PBEsol gives Zn$_4$SSe$_3$ (P3m1, no. 156) (biaxially strained by -1% in the (0001) plane) a volume per atom of 21.3 Å³/atom. PBEsol gives Mg2ZnSSe2 (Cmc21) a volume per atom of 23.6 Å³/atom. PET-MAD-S 1.6 (machine-learned potential) gives In$_4$TeS$_3$ (Pm, no. 6) a volume per atom of 26.9 Å³/atom. r2SCAN gives In4As2NP (Cm) a volume per atom of 24.1 Å³/atom. Stillinger-Weber (force field) predicts that Zn4Se2STe (I-42m) has a volume per atom of 23.5 Å³/atom. SCAN gives AlGaCo$_2$ (Fm$\bar{3}$m, no. 225) a volume per atom of 11.2 Å³/atom. MACE-MPA-0 (machine-learned potential) gives FeVF$_6$ (R$\bar{3}$, no. 148) (biaxially strained by -2% in the (0001) plane) a volume per atom of 14.5 Å³/atom. PBEsol gives AgAlSnTe4 (I-4) a volume per atom of 32.1 Å³/atom. optB88-vdW gives AgVTi$_2$ (P4$_2$/mmc, no. 131) a volume per atom of 15.8 Å³/atom. revPBE0 gives LaBaS$_2$F (P4/nmm, no. 129) (biaxially strained by +0.5% in the (100) plane) a volume per atom of 26.8 Å³/atom. mBEEF gives Ca2YS3 (P-3m1) (-3% uniaxial strain along [0001]) a volume per atom of 22.5 Å³/atom. r2SCAN predicts that AlGaNP (Pmn2$_1$, no. 31) has a volume per atom of 15.2 Å³/atom. PET-OMat-S (machine-learned potential) predicts that Fe2CoIr6 (P-31m) has a volume per atom of 13.7 Å³/atom. PBEsol gives BaSrCaTeO6 (Cm) a volume per atom of 14.3 Å³/atom. r2SCAN predicts that BaCsN$_3$O$_6$ (R3, no. 146) has a volume per atom of 19.0 Å³/atom. r²SCAN+D3(BJ) predicts that SnKSe$_3$ (P$\bar{1}$, no. 2) has a volume per atom of 30.6 Å³/atom. PET-OMat-S (machine-learned potential) predicts that ScYCS (R3m, no. 160) has a volume per atom of 17.2 Å³/atom. HSE06 gives Au$_5$Mn (Cmmm, no. 65) a volume per atom of 17.4 Å³/atom. vdW-DF2 gives Ti5MoCN5 (P3m1) a volume per atom of 10.3 Å³/atom. r2SCAN gives Hg$_5$STe$_4$ (Imm2, no. 44) a volume per atom of 33.4 Å³/atom. r²SCAN+D3(BJ) gives GaB$_3$N$_2$Sb$_2$ (Imm2, no. 44) a volume per atom of 16.5 Å³/atom. r²SCAN+D3(BJ) gives Sb$_2$SnSe$_5$ (P1, no. 1) a volume per atom of 33.4 Å³/atom. OFR2 gives hcp Ir (biaxially strained by +3.6% in the (11$\bar{2}$0) plane) a volume per atom of 14.9 Å³/atom. When unstrained Ir (Fm-3m) is measured, the volume is 14.15 Å³/atom (diffraction). HSE06 gives Ba2Zn2BiSbF2 (P4mm) a volume per atom of 24.9 Å³/atom. PBEsol predicts that CrMgO$_4$ (Cmcm, no. 63) has a volume per atom of 12.1 Å³/atom. In the lab, it shows a volume of 11.78 Å³/atom (diffraction). LDA gives PdRbO$_6$Br (P312, no. 149) a volume per atom of 14.6 Å³/atom. PBEsol gives anticotunnite Li$_2$S (biaxially strained by -0.5% in the (100) plane) a volume per atom of 13.9 Å³/atom. Experimentally, unstrained Li2S (Fm-3m) has a volume of 15.62 Å³/atom (diffraction). rVV10 predicts that PbBrI (R$\bar{3}$m, no. 166) (biaxially strained by -1% in the (0001) plane) has a volume per atom of 38.8 Å³/atom. HSE06+D3(BJ) predicts that CdSbO$_2$F (P2$_1$/m, no. 11) has a volume per atom of 15.1 Å³/atom. r2SCAN gives Pb$_2$SeTe (P4/nmm, no. 129) (biaxially strained by +0.8% in the (001) plane) a volume per atom of 32.7 Å³/atom. HSE06 gives Ba2Ag2SeTeF2 (P4mm) (-1.5% biaxial strain in the (100) plane) a volume per atom of 23.5 Å³/atom. HSE06 gives CsCl-type LiPd (Pm-3m) (+3% biaxial strain in the (111) plane) a volume per atom of 13.7 Å³/atom. Experiment gives unstrained LiPd (Pm-3m) a volume of 13.19 Å³/atom (diffraction).